Calculated properties

| Crystal | Space group | System | Functional | Remark | Cell volume per atom [Å^3/atom] | experiment |
|---|---|---|---|---|---|---|
| CrPt₅ | P4/mmm, No. 123 | +1% biaxial strain in the (001) plane | vdW-DF2 | doubtful | 16.7 | - |
| Ti₂Rh₂Co₂ZnAl | P4̄m2, No. 115 | - | DFT (PBEsol) | - | 12.8 | - |
| Au₂CuAs | P4/mmm, No. 123 | - | DFT (PBEsol) | - | 16.1 | - |
| NiAuIn | Imma, No. 74 | +1.6% uniaxial strain along [010] | r2SCAN meta-GGA | - | 18.4 | - |
| Co₄PtFe | Pmm2, No. 25 | - | SevenNet-0 (machine-learned potential) | - | 11.8 | - |
| Ni₇Mg | Fm3̄m, No. 225 | +1% biaxial strain in the (001) plane | DFT (PBEsol) | - | 11.0 | - |
| YZnAl | P6₃/mmc, No. 194 | -2.4% biaxial strain in the (0001) plane | SG4 | - | 19.7 | - |
| Ag₅Pd₃ | P2/m, No. 10 | - | r2SCAN+rVV10 | - | 16.0 | - |
| Mg₃Al₂SiO₈ | Cm, No. 8 | -0.5% biaxial strain in the (010) plane | r2SCAN meta-GGA | - | 9.8 | - |
| CrNbF₆ | P4/mmm, No. 123 | no spin | r2SCAN meta-GGA | - | 15.4 | CrNbF6 (I4/mmm): volume = 16.22 Å³/atom (293 K, diffraction) |
| SrScAgTe₃ | C2/m, No. 12 | - | DFT (PBEsol) | - | 28.8 | - |
| InAl₄PSb₄ | I4̄, No. 82 | at 1.5 GPa | HSE06 hybrid DFT | - | 27.5 | - |